Computed values

crystal, symmetry, case, theory, result, lab value
orthorhombic Ba₂Ag₅Al₅, "Cmmm, orthorhombic", -, r2SCAN, volume 22 Å³/atom, -
orthorhombic Y₂Cu₂O₅, "Pna2₁, orthorhombic", -, r2SCAN+U, volume 13 Å³/atom, volume = 13.05 Å³/atom (diffraction)
orthorhombic rubidium tin tribromide, "Pnma, orthorhombic", -, HSE06, computed least direct gap 3.43 eV, -
orthorhombic NaNi₃O₅, "Pnma, orthorhombic", -, r2SCAN, bulk modulus 131 GPa, -
In27P26N, F-43m, -, r2SCAN+rVV10, bulk modulus 72 GPa, -
orthorhombic BaNd₂S₄, "Pnma, orthorhombic", -, r2SCAN, density 4.75 g/cm³; energy above competing phases -33 meV/atom, "density = 4.83 g/cm³ (CaFe2O4 type, X-ray density)"
hexagonal Ca₉Ge₅, "P6₃/m, hexagonal", -, r2SCAN, volume 28 Å³/atom, -
trigonal CaPdTeO₆ (0001), "P3̄1c, trigonal", -, r2SCAN, surface energy 1.0 J/m2, -
tetragonal CaZn₁₁ (211), "I4₁/amd, tetragonal", -, r2SCAN, surface energy 1.1 J/m2, -
tetragonal TiHg, "P4/mmm, tetragonal", -, r2SCAN, density 11.09 g/cm³; energy above competing phases -29 meV/atom; cohesive energy 2.70 eV/atom; states at Fermi level 0.67 per eV per atom, -
D019 Co₃Pt, -, -, r2SCAN, elongation of the equilibrium shape 1.02; flatness of the equilibrium shape 1; share of the equilibrium shape on its main form of face 40 %; mean surface energy of the equilibrium shape 2.225 J/m²; formation energy of a 5 nm particle 0.093 eV per atom; sphericity of the equilibrium shape 0.95, -
orthorhombic LaNiSn, "Pnma, orthorhombic", -, r2SCAN+rVV10, volume 22 Å³/atom, -
cubic AlSi₂₈C₃, "I4̄3m, cubic", -, r2SCAN, volume 18 Å³/atom, -
orthorhombic BaPd₃Au₂ (041), "Cmmm, orthorhombic", -, r2SCAN, work function 3.7 eV, -
cubic CdSc₂O₄, "Fd3̄m, cubic", -, r2SCAN, volume 13 Å³/atom, -
cubic Zr₇NbC₈, "Fm3̄m, cubic", -, r2SCAN, volume 13 Å³/atom, -
hexagonal Sr₃PbI₈ (101̄0), "P6₃mc, hexagonal", -, r2SCAN, surface energy 0.2 J/m2, -
monoclinic Cu₂HgGeTeS₃, "Cm, monoclinic", Ni substitutional on Cu (Ni_{Cu}), "r2SCAN, against HSE06's band edges", "defect's donor level, below the conduction-band bottom 0.29 eV; defect's deepest level, from the nearer band edge 0.29 eV; defect's classical barrier to capture 0.47 eV; peak energy of the acceptor's emission 0.45 eV", -
Fe8Co2Si, C2/m, (401) surface, r2SCAN, surface energy 2.4 J/m2, -
Rh16W7O44(ClO4), Fmmm, (100) surface, r2SCAN, surface energy 1.2 J/m2, -
MgInAlTe4, I-4, -, HSE06, computed band gap 2.2 eV, -
SrNb31N32, Pm-3m, -, r2SCAN, formation energy -1.1 eV/atom, -
rhombohedral nickel monoselenide, "R3̄m, rhombohedral", -, r2SCAN+rVV10, exfoliation energy 40.0 meV/Å²; exfoliation energy without the dispersion term 18.12 meV/Å², -
orthorhombic Li₂FeI₄, "Pnma, orthorhombic", -, r2SCAN, computed least direct gap 0.86 eV, -